Calculations on AlCo$_2$NiPt$_2$ (C2/m) (spins parallel) with DFT (LDA) yield a calculated bandgap energy of 0.0 eV.
Calculations on Au$_4$K$_4$SiSn (C2) with hybrid DFT (HSE06) yield a calculated bandgap energy of 0.0 eV.
With hybrid DFT (HSE06), we obtain for Ag3CuAl4Te8 (P-4) a calculated bandgap energy of 2.1 eV.
Calculations on Ca7Sb3O2 (I4/mmm) (on the lattice of Ca7Bi3O2) with HISS yield a calculated bandgap energy of 0.0 eV.
Calculations on AuCs$_3$Ge$_4$ (Pmmn) (-1% uniaxial strain along [010]) with DFT-PBEsol yield a calculated bandgap energy of 0.9 eV.
With hybrid DFT (HSE06), we obtain for IrTa (Pnma) (on the lattice of TaCo) a calculated bandgap energy of 0.0 eV.
Calculations on Al$_5$P$_2$Sb$_3$ (Imm2) with WC yield a calculated bandgap energy of 0.4 eV.
With DFT (LDA), we obtain for GdSn$_3$ (P4/mmm) a calculated bandgap energy of 0.0 eV.
Calculations on HgTa2O6 (P42/mnm) with N12-SX yield a calculated bandgap energy of 3.8 eV.
Calculations on Cd$_6$Hg$_2$S$_7$Se (P3m1) with hybrid DFT (HSE06) yield a calculated bandgap energy of 1.3 eV.
With hybrid DFT (HSE06), we obtain for AsAuBi (P2$_1$3) a calculated bandgap energy of 0.0 eV.
With MS0, we obtain for CoNiZnZr (F222) (+3% biaxial strain in the (110) plane) a calculated bandgap energy of 0.0 eV.
Calculations on LaNiSn (P6$_3$/mmc) with rMS-RPBEl yield a calculated bandgap energy of 0.0 eV. Experimentally, LaNiSn (Pnma) has a band gap of 0 eV (a metal, no gap).
With GW (G0W0@PBE), we obtain for CdMg$_2$O$_4$Zn (Pm) a calculated bandgap energy of 2.8 eV.
Calculations on Cr$_4$Se$_8$Ti (P$\bar{3}$m1) with DFT (r2SCAN) yield a calculated bandgap energy of 0.0 eV.
Calculations on IrSeBr (Pmmn) with HSE06+D3(BJ) yield a calculated bandgap energy of 0.7 eV.